DFT results

| compound | space group | system | functional | remark | cell volume per atom [Å^3/atom] | experiment |
|---|---|---|---|---|---|---|
| Ta0.75Mo2.25B2 | P4/mbm | random alloy | r2SCAN meta-GGA | - | 11.7 | - |
| KV4O8 | C2/m | - | r²SCAN+U | - | 11.2 | KV4O8 (I4/m): volume 11.13 Å³/atom (diffraction) |
| As2S2.25Se0.75 | P21/c | statistically disordered mixed crystal | r²SCAN+rVV10 | - | 24.3 | - |
| Cu2Mg0.5Mn0.5SiSe4 | Pmn21 | random alloy | r2SCAN meta-GGA | - | 21.8 | - |
| Sc0.5Hf0.5N | Fm-3m | random alloy | r2SCAN meta-GGA | Its Hf was calculated without spin, though such an ion may have a moment. In our three tests the state with spin was the lower, so these values may be a wrong state's | 11.4 | - |
| CdxMg1−xCN2 (x = 0.733) | R-3m | statistically disordered mixed crystal | r2SCAN meta-GGA | - | 12.6 | - |
| Hg4TeSeS2 | I-42m | - | r²SCAN+rVV10 | - | 28.6 | - |
| BaSrPtGa | R3m | - | r²SCAN+rVV10 | - | 35.6 | - |
| PdGeTe3 | C2/m | - | r²SCAN+rVV10 | - | 30.2 | - |
| Fe2BP3O12 | P63/m | - | r²SCAN+U | - | 11.6 | volume 11.49 Å³/atom (293 K, diffraction) |
| ZrNb3C4 | R-3m | - | r2SCAN meta-GGA | - | 11.7 | - |
| Sr(GdxY1−x)2O4 (x = 0.125) | Pnma | statistically disordered mixed crystal | r2SCAN meta-GGA | - | 14.7 | - |
| InSbTe3 | R3m | - | r²SCAN+rVV10 | - | 32.1 | - |
| SrEr2S4 | Pnma | - | r2SCAN meta-GGA | - | 24.0 | - |
| MgMoN2 | P63/mmc | - | r2SCAN meta-GGA | - | 9.6 | volume 9.68 Å³/atom (298 K, diffraction) |
| Bi5Fe2O12 | C2/m | - | r2SCAN meta-GGA | - | 13.7 | - |
| W0.85V0.15S2 | R3m | random alloy | r²SCAN+rVV10 | - | 17.8 | - |
| NiS2 (nickel disulphide) | R-3m | - | r²SCAN+rVV10 | - | 16.8 | NiS2 (Pa-3): volume 15.24 Å³/atom (135 K, diffraction) |
| VxSn1−xO2 (x = 0.625) | Cmmm | statistically disordered mixed crystal | r²SCAN+U | The cell didn't keep the structure that is given, since the atoms of one kind of site moved 0.21 Å together, so its values are those of a distorted form | 10.7 | - |
| (MoxW1−x)2B (x = 0.25) | I4/mcm | statistically disordered mixed crystal | r2SCAN meta-GGA | The cell didn't keep the structure that is given, since the atoms of one kind of site moved 0.16 Å together, so its values are those of a distorted form | 12.2 | - |
| CuGa(Te1−xSx)2 (x = 0.104) | I-42d | statistically disordered mixed crystal | r²SCAN+rVV10 | - | 25.9 | - |
| Ag2HgSiS4 | I-42m | - | r2SCAN meta-GGA | - | 22.4 | - |
| (FexNi1−x)2MnAl (x = 0.25) | I4/mmm | statistically disordered mixed crystal | r2SCAN meta-GGA | - | 12.0 | - |
| Ca2Ni0.25Co0.75WO6 | P21/c | statistically disordered mixed crystal | r²SCAN+U | - | 11.6 | - |
| SrZrxSn1−xO3 (x = 0.375) | Pnma | statistically disordered mixed crystal | r2SCAN meta-GGA | - | 13.5 | - |
| InxGa1−xSe (x = 0.104) | P63/mmc | statistically disordered mixed crystal | r²SCAN+rVV10 | - | 25.1 | - |
| La2CoC | Immm | - | r²SCAN+rVV10 | - | 24.3 | - |
| Mo(S1−xTex)2 (x = 0.75) | P63/mmc | statistically disordered mixed crystal | r²SCAN+rVV10 | - | 24.1 | - |
| Ti2VC2 | C2/m | - | r2SCAN meta-GGA | - | 11.5 | - |
| Bi2O2.833S0.167 | P21/c | statistically disordered mixed crystal | r2SCAN meta-GGA | - | 17.6 | - |
| NaLa2IrO6 | P21/c | - | r2SCAN meta-GGA | - | 13.4 | volume 13.35 Å³/atom (diffraction) |
| Ba5NbTa3O15 | P-3m1 | statistically disordered mixed crystal | r2SCAN meta-GGA | - | 14.4 | - |